| crystal | symmetry | case | method | result | observed |
|---|---|---|---|---|---|
| TiNbN2 | Pmm2 | - | SevenNet-l3i5 (machine-learned potential) | G_H 146.2 GPa; Young's modulus (Voigt–Reuss–Hill average) 364.3 GPa; Poisson's ratio (Voigt–Reuss–Hill average) 0.246; aggregate compressional wave velocity V_P 8.082 km s⁻¹; S-wave velocity of the polycrystalline material 4.690 km s⁻¹; Θ_D (elastic) 706.6 K | - |
| Ti4NbN5 | R-3m | - | PET-MAD-S 1.6 (machine-learned potential) | G_H 142.3 GPa; Young's modulus (Voigt–Reuss–Hill average) 360.4 GPa; elastic constant C11 432.2 GPa; elastic constant C12 139.2 GPa; elastic constant C13 195.0 GPa; elastic constant C33 395.0 GPa | - |
| InSn5 | F222 | - | PET-OMat-S (machine-learned potential) | G_H 8.55 GPa; Young's modulus (Voigt–Reuss–Hill average) 24.08 GPa | - |
| CdPbSTe | R3m | - | PET-OMat-S (machine-learned potential) | G_H 3.35 GPa; Young's modulus (Voigt–Reuss–Hill average) 9.74 GPa; elastic constant C11 43.68 GPa; elastic constant C12 35.99 GPa; elastic constant C13 29.66 GPa; elastic constant C33 36.44 GPa | - |
| Li2CdSiSe4 | I-4 | - | MACE-MPA-0 (machine-learned potential) | G_H 14.46 GPa; Young's modulus (Voigt–Reuss–Hill average) 37.70 GPa; elastic constant C11 47.24 GPa; elastic constant C12 21.27 GPa; elastic constant C13 26.70 GPa; elastic constant C33 44.16 GPa | - |
| MnRh6Co | P-6m2 | - | MACE-MPA-0 (machine-learned potential) | G_H 100.0 GPa; Young's modulus (Voigt–Reuss–Hill average) 259.6 GPa; elastic constant C11 395.0 GPa; elastic constant C12 152.0 GPa; elastic constant C13 122.8 GPa; elastic constant C33 345.1 GPa | - |
| geikielite (MgTiO3) | R-3 | - | PET-OMat-S (machine-learned potential) | G_H 83.30 GPa; Young's modulus (Voigt–Reuss–Hill average) 212.8 GPa; elastic constant C11 309.5 GPa; elastic constant C12 130.6 GPa; elastic constant C13 81.74 GPa; elastic constant C33 246.0 GPa | - |
| RhRu2Ni | P3m1 | - | PET-OMat-S (machine-learned potential) | G_H 117.5 GPa; Young's modulus (Voigt–Reuss–Hill average) 304.9 GPa; elastic constant C11 431.1 GPa; elastic constant C12 154.2 GPa; elastic constant C13 160.1 GPa; elastic constant C33 444.0 GPa | - |
| InBNAs | R3m | on the lattice of InBNP | PET-OMat-S (machine-learned potential) | G_H 60.45 GPa; Young's modulus (Voigt–Reuss–Hill average) 160.6 GPa; elastic constant C11 262.3 GPa; elastic constant C12 96.20 GPa; elastic constant C13 84.22 GPa; elastic constant C33 360.2 GPa | - |
| InGaPAs | Pmm2 | - | PBEsol | G_H 36.48 GPa; Young's modulus (Voigt–Reuss–Hill average) 92.75 GPa; Poisson's ratio (Voigt–Reuss–Hill average) 0.271; hardness (Vickers, empirical estimate) 5.509 GPa; aggregate compressional wave velocity V_P 4.806 km s⁻¹ | - |
| beta-InSe | P63/mmc | - | optB88-vdW | G_H 12.94 GPa; Young's modulus (Voigt–Reuss–Hill average) 33.25 GPa; elastic constant C11 59.60 GPa; elastic constant C12 19.71 GPa; elastic constant C13 12.35 GPa | - |
| β′-AgZn | Pm-3m | - | MACE-MPA-0 (machine-learned potential) | G_H 19.88 GPa; Young's modulus (Voigt–Reuss–Hill average) 55.43 GPa; elastic constant C11 92.99 GPa; elastic constant C12 84.50 GPa; elastic constant C44 47.83 GPa; Poisson's ratio (Voigt–Reuss–Hill average) 0.394 | C11 101.9 GPa (ultrasonic pulse-echo data of Matsuo 1980), C44 54.8 GPa (ultrasonic pulse-echo data of Matsuo 1980) |
| ordered ZnSe0.5Te0.5 | P3m1 | - | MACE-MPA-0 (machine-learned potential) | G_H 21.70 GPa; Young's modulus (Voigt–Reuss–Hill average) 56.68 GPa; elastic constant C11 79.69 GPa; elastic constant C12 38.82 GPa; elastic constant C13 26.37 GPa; elastic constant C33 95.39 GPa | - |
| GeSi9 | Cm | - | PET-OMat-S (machine-learned potential) | G_H 58.76 GPa; Young's modulus (Voigt–Reuss–Hill average) 143.1 GPa; Poisson's ratio (Voigt–Reuss–Hill average) 0.217; hardness (Vickers, empirical estimate) 8.873 GPa; aggregate compressional wave velocity V_P 7.895 km s⁻¹; S-wave velocity of the polycrystalline material 4.745 km s⁻¹ | - |
| Ta2Nb3C2N3 | Amm2 | - | PET-MAD-S 1.6 (machine-learned potential) | G_H 179.2 GPa; Young's modulus (Voigt–Reuss–Hill average) 436.8 GPa; Poisson's ratio (Voigt–Reuss–Hill average) 0.219; aggregate compressional wave velocity V_P 6.871 km s⁻¹; S-wave velocity of the polycrystalline material 4.123 km s⁻¹; Θ_D (elastic) 608.2 K | - |
| ordered In0.625Ga0.375N | P-4 | - | GFN1-xTB (tight binding) | G_H 37.22 GPa; Young's modulus (Voigt–Reuss–Hill average) 97.40 GPa; elastic constant C11 119.0 GPa; elastic constant C12 68.31 GPa; elastic constant C13 66.96 GPa; elastic constant C33 120.7 GPa | - |
| NiAg | R-3m | - | SevenNet-l3i5 (machine-learned potential) | G_H 43.79 GPa; Young's modulus (Voigt–Reuss–Hill average) 118.3 GPa; Poisson's ratio (Voigt–Reuss–Hill average) 0.351; aggregate compressional wave velocity V_P 4.505 km s⁻¹; S-wave velocity of the polycrystalline material 2.156 km s⁻¹; Θ_D (elastic) 294.8 K | - |
| TiSiC2 | P3m1 | - | PET-OMat-S (machine-learned potential) | G_H 81.26 GPa; Young's modulus (Voigt–Reuss–Hill average) 211.6 GPa; elastic constant C11 326.5 GPa; elastic constant C12 108.9 GPa; elastic constant C13 126.4 GPa; elastic constant C33 238.3 GPa | - |
| Ag2CuAl2 | R3m | - | PET-OMat-S (machine-learned potential) | G_H 34.75 GPa; Young's modulus (Voigt–Reuss–Hill average) 93.06 GPa; elastic constant C11 138.7 GPa; elastic constant C12 73.40 GPa; elastic constant C13 66.68 GPa; elastic constant C33 181.6 GPa | - |
| alpha-WC | - | - | MACE-MPA-0 (machine-learned potential) | G_H 255.9 GPa; Young's modulus (Voigt–Reuss–Hill average) 655.1 GPa; elastic constant C11 833.7 GPa; elastic constant C12 306.1 GPa; elastic constant C13 313.0 GPa; elastic constant C33 942.7 GPa | shear modulus 262 GPa (298 K), Young's modulus 696 GPa (simple hexagonal), C11 720 GPa (single crystal), C12 254 GPa (single crystal, ultrasonic pulse-echo), C13 267 GPa (single crystal), C33 972 GPa (single crystal, ultrasonic pulse-echo) |
| ScYN2 | P4/mmm | - | PET-OMat-S (machine-learned potential) | G_H 130.2 GPa; Young's modulus (Voigt–Reuss–Hill average) 311.3 GPa; elastic constant C11 346.1 GPa; elastic constant C12 76.93 GPa; elastic constant C13 86.43 GPa; elastic constant C33 340.6 GPa | - |
| NbTa2C3 | P-3m1 | - | MACE-MPA-0 (machine-learned potential) | G_H 203.4 GPa; Young's modulus (Voigt–Reuss–Hill average) 515.1 GPa; elastic constant C11 627.0 GPa; elastic constant C12 220.3 GPa; elastic constant C13 254.4 GPa; elastic constant C33 592.0 GPa | - |
| ordered Ga0.5Al0.5Sb0.25As0.75 | Amm2 | - | PET-MAD-S 1.6+D3(BJ) (machine-learned potential) | G_H 36.61 GPa; Young's modulus (Voigt–Reuss–Hill average) 92.44 GPa | - |
| Zr5SiN8 | R-3m | - | MACE-MPA-0+D3(BJ) (machine-learned potential) | G_H 64.83 GPa; Young's modulus (Voigt–Reuss–Hill average) 174.6 GPa; elastic constant C11 317.6 GPa; elastic constant C12 152.9 GPa; elastic constant C13 122.6 GPa; elastic constant C33 281.3 GPa | - |
| PbGe7 | P3m1 | - | PET-OMAD-S (machine-learned potential) | G_H 28.06 GPa; Young's modulus (Voigt–Reuss–Hill average) 71.85 GPa; elastic constant C11 92.90 GPa; elastic constant C12 37.54 GPa; elastic constant C13 29.04 GPa; elastic constant C33 114.3 GPa | - |
| WMoS2Se2 | P-6m2 | - | PET-OMat-S+D3(BJ) (machine-learned potential) | G_H 38.58 GPa; Young's modulus (Voigt–Reuss–Hill average) 95.11 GPa; elastic constant C11 202.9 GPa; elastic constant C12 49.35 GPa; elastic constant C13 15.86 GPa; elastic constant C33 62.36 GPa | - |
| ordered PbS0.5Se0.5 | R-3m | - | SevenNet-0 (machine-learned potential) | G_H 20.81 GPa; Young's modulus (Voigt–Reuss–Hill average) 54.14 GPa; elastic constant C11 72.29 GPa; elastic constant C12 27.21 GPa; elastic constant C13 37.09 GPa; elastic constant C33 60.71 GPa | - |
| YSc2InN4 | I4/mmm | - | PET-MAD-S 1.6 (machine-learned potential) | G_H 122.5 GPa; Young's modulus (Voigt–Reuss–Hill average) 300.2 GPa; elastic constant C11 330.9 GPa; elastic constant C12 93.02 GPa; elastic constant C13 113.6 GPa; elastic constant C33 337.8 GPa | - |
| In2GaAl3N6 | Cm | - | SevenNet-0 (machine-learned potential) | G_H 84.19 GPa; Young's modulus (Voigt–Reuss–Hill average) 216.8 GPa | - |
| SrMg2Al2 | Cm | - | PET-OMat-S (machine-learned potential) | G_H 19.53 GPa; Young's modulus (Voigt–Reuss–Hill average) 49.64 GPa | - |
| Ba2FeNbO6 | P4/mmm | - | CHGNet 0.3.0 (machine-learned potential) | G_H 62.32 GPa; Young's modulus (Voigt–Reuss–Hill average) 161.2 GPa; elastic constant C11 247.8 GPa; elastic constant C12 90.42 GPa; elastic constant C13 82.98 GPa; elastic constant C33 176.0 GPa | - |
| InBNP | R3m | - | PBEsol | G_H 75.79 GPa; Young's modulus (Voigt–Reuss–Hill average) 191.8 GPa; elastic constant C11 247.7 GPa; elastic constant C12 69.26 GPa; elastic constant C13 64.45 GPa; elastic constant C33 344.3 GPa | - |